Computed values

Task: estimate the PET-MAD-S 1.6 (machine-learned potential) result for MgSiAsP [I2_12_12_1, No. 24] (1 + 1 superlattice).
Answer: enthalpy of formation -0.46 eV/atom

Task: estimate the r²SCAN result for A15 Nb3Si.
Answer: enthalpy of formation -0.41 eV/atom

Task: estimate the r²SCAN result for TaTeS3 [Ama2] (remark: doubtful: it includes the strain energy of another functional's geometry).
Answer: enthalpy of formation -0.59 eV/atom

Q: What does HSE give for VTe2 [P-3m1, No. 164] (remark: doubtful: it includes the strain energy of another functional's geometry)?
A: The enthalpy of formation is -0.55 eV/atom.

Q: What does r²SCAN give for V5Cu [P4/mmm, No. 123]?
A: The enthalpy of formation is 0.05 eV/atom.

Q: What does PET-OMat-S (machine-learned potential) give for RuWCo2 [Pmm2] (1 + 1 superlattice)?
A: The enthalpy of formation is 0.01 eV/atom.

Q: What does GGA-PBEsol give for HgAsP [Pbcm, No. 57] (2 + 2 superlattice) (remark: doubtful: the k-mesh, or the interpolation on it, may be too coarse)?
A: The enthalpy of formation is 0.05 eV/atom.

Task: estimate the LAK result for L12 Pt3Sn [Pm-3m].
Answer: enthalpy of formation -0.34 eV/atom
Experimentally, Pt3Sn (Pm-3m) has a formation enthalpy of -0.52 eV per atom (give or take 0.022, at 298 K, by direct calorimetry).